Calculated properties

[PBEsol] CoRuZrSc [P4mm, tetragonal], (1 1 0) face, 6.7 Å thick: total magnetic moment per atom = 0.00 Bohr magnetons per atom
[r²SCAN] Co4FeMn5 [P4/mmm, tetragonal], (1 1 0) face, 7.9 Å thick: work function φ = 4.34 eV
[vdW-DF-C09] In2ZnSe4 [P-42m, tetragonal]: cell volume per atom = 26.6 Å^3/atom [observed: In2ZnSe4 (I-4): volume = 26.60 Å³/atom (diffraction)]
[PBEsol] BNbO4 [F-43m]: lowest zone-center optical phonon frequency (negative if imaginary) = 36.26 cm^-1
[SevenNet-0 (machine-learned potential)] SnHfGe2O8 [Cmmm, orthorhombic], (0 1 0) face, 9.9 Å thick: surface energy γ = 1.09 J/m^2
[N12] NbTaHf2Ge2 [Immm, orthorhombic], (0 0 1) face, 14.7 Å thick (remark: doubtful: it includes the strain energy of another functional's geometry): surface energy γ = 2.08 J/m^2
[optPBE-vdW] Sr2CuO3 [Immm], Pt substituting for Cu, 1 in 5: electronic density of states near the Fermi level (within about 0.4 eV) = 0.141 states/eV per atom
[LDA] HfB12 [Fm-3m, cubic], C replacing B, 8.33% C-doped: electronic density of states near the Fermi level (within about 0.4 eV) = 0.117 states/eV per atom
[r2SCAN+D3(BJ)] V5InB2 [Immm]: ΔHf = -0.24 eV atom⁻¹
[r2SCAN+D3(BJ)-ATM] VMoC2 [P-3m1, trigonal]: cell volume per atom = 9.8 Å^3/atom
[r²SCAN] Mn2Cu2Rb2TeS3 [C2, monoclinic] (remark: not the ground state): ΔHf = -0.94 eV atom⁻¹
[r²SCAN] Al5Ga3PAs7 [Pm, monoclinic], neutral vacancy on the Al sublattice (site 2 of 5), 32-atom cell, chemical potentials of the pure elements: defect formation energy = 4.88 eV
[WC] ZnCaSr4 [P4/mmm, tetragonal], (1 1 0) face, 11.1 Å thick (remark: doubtful): electronic density of states near the Fermi level (within about 0.2 eV) = 1.147 states/eV per atom
[HISS+SOC] AlLa2Si [Amm2, orthorhombic]: electronic density of states near the Fermi level (within about 0.2 eV) = 0.715 states/eV per atom, mean Fermi velocity ⟨vF⟩ = 3.217 10⁵ m/s
[r²SCAN] Co4Rh [I4/mmm, tetragonal]: electronic density of states near the Fermi level (within about 0.2 eV) = 0.788 states/eV per atom, electron spin polarization in an energy window around EF = -62.84 %, largest atomic spin magnetic moment = 2.050 Bohr magnetons
[MACE-MPA-0 (machine-learned potential)] AlY2N3 [C2/m, monoclinic]: isotropic shear modulus μ (Hill approximation) = 85.63 GPa, Young's modulus (Voigt–Reuss–Hill average) = 216.3 GPa, isotropic Poisson ratio (VRH) = 0.263, isotropic aggregate VP = 7.164 km s⁻¹, aggregate shear-wave velocity VS = 4.062 km s⁻¹, θD from the mean sound velocity = 569.5 K
[r2SCAN+SOC] VZrHf2N4 [R3m, rhombohedral], (11-20) face, 7.9 Å thick (remark: doubtful: it includes the strain energy of another functional's geometry): surface energy γ = 2.62 J/m^2
[evGW0@r2SCAN] Mo3WSSe7 [P3m1, trigonal], neutral Se self-interstitial, 36-atom supercell: theoretical widest DOS gap near the Fermi level EF = 0.779 eV, theoretical E_LUMO − E_HOMO = 0.779 eV
[r²SCAN] GaTaOCl4 [C2, monoclinic]: theoretical band gap = 2.09 eV
[LDA] CoSc2Si2 [C2/m, monoclinic], Bi replacing Si (next to 1 Co, 7 Sc and 1 Si), 8.33% Bi-doped: electronic density of states near the Fermi level (within about 0.4 eV) = 0.698 states/eV per atom
[PBEsol] PaCs2F7 [C2/c, monoclinic]: ΔHf = -3.51 eV atom⁻¹
[r²SCAN] BiNiO4 [I41md, tetragonal], (1 1 0) face, 4.7 Å thick: largest atomic spin magnetic moment = 0.869 Bohr magnetons
[PBEsol] hexagonal Ga2S3 [P61, hexagonal], Ti replacing Ga (site 1 of 2), substituted fraction x = 1/12: total spin moment ms of the cell = 1 Bohr magnetons, largest atomic spin magnetic moment = 0.675 Bohr magnetons
[r2SCAN+SOC] Ag2Au2Sr [I4/mmm, tetragonal], Pd replacing Ag, substituted fraction x = 1/10: electronic density of states near the Fermi level (within about 0.4 eV) = 0.303 states/eV per atom
[LDA+U] MnLiF4 [P21/c, monoclinic], (1 1 0) face, 8.5 Å thick: largest atomic spin magnetic moment = 3.719 Bohr magnetons
[rVV10] InSn2SbSe5 [Cmc21, orthorhombic], 2D form, 1L: electron affinity = 4.03 eV
[r²SCAN] CsLiZrF6 [P312], neutral He interstitial, 27-atom cell: maximum host-atom displacement Δr_max = 0.039 Å
[HSE06] BiYO4 [I41/amd, tetragonal]: electron band mass = 0.34 m₀
[r²SCAN] ZnAgAsO4 [I-4, tetragonal], (1 0 0) face, 5.0 Å thick: electron affinity = 3.91 eV
[HISS] Mg2Ca6O [Fm-3m, cubic], (1 1 1) face, 5.8 Å thick: work function φ = 3.33 eV
[r²SCAN] TlNdS2 [R-3m, rhombohedral]: largest atomic spin magnetic moment = 2.738 Bohr magnetons
[PET-OMat-S (machine-learned potential)] RuNi3SiGe [Pm]: bulk modulus B = 192 GPa